crystal, space group, functional, result, expt.
Zr, "I4/mcm, no. 140", r2SCAN, V/N 24.1 Å3/atom, Zr (Im-3m): volume 23.72 Å³/atom (diffraction)
Mg11Ni24SnO36, "Cmmm, no. 65", r²SCAN+U, largest site-resolved magnetic moment 1.67 μ_B; magnetization 0.00 T; E(lowest non-FM order) − E(FM) -75 meV per magnetic atom, -